Simulation summary

With DFT-PBE, we obtain for monoclinic ordered In0.5Ga1.5NAs (space group Pm) (+1% axial strain along [010] at fixed cross-section) a density of states N(E) averaged over approximately E_F ± 0.2 eV of 0.128 states/eV per atom, a strain energy per atom of 0.711 meV/atom and a σ_uniaxial (tensile > 0) of 1.269 GPa. Calculations on Li2NbBiO6 (space group R-3) (-1.5% uniaxial strain along [0001]) with DFT-PBEsol yield an average lateral strain of 0.506 %. Experiment gives LuCrO3 (Pnma) an ordered moment of 2.76 μB (for Cr, at 1.5 K, by neutron diffraction, on a powder). Calculations on orthorhombic lutetium chromite (space group Pnma) with LDA+U (remark: not the ground state) yield a largest on-site spin moment of 2.826 μ_B. Calculations on monoclinic YLuSi2O7 (space group C2) (-0.8% [001] uniaxial strain) with HSE06@PBE yield a calculated lowest direct bandgap of 6.610 eV. With RPBE, we obtain for trigonal Na2PO8Cl (space group P3) (remark: doubtful: it relaxed to a cell whose proportions differ from the given one's by over 8%) an atomic volume of 24 Å³/atom. Calculations on NiAs-type IrSn with DFT (r2SCAN) yield a density of states N(E) averaged over approximately E_F ± 0.2 eV of 0.377 states/eV per atom and a Fermi-surface average of v_F of 8.133 10⁵ m/s. With PET-OMat-S (machine-learned potential), we obtain for HfZr2Ti2N5 (space group Immm) an atomic volume of 11 Å³/atom. With DFT (r2SCAN), we obtain for tetragonal CeAgCuGe2 (space group I-4m2) (+1% biaxial strain parallel to (001)) a largest on-site spin moment of 0.915 μ_B.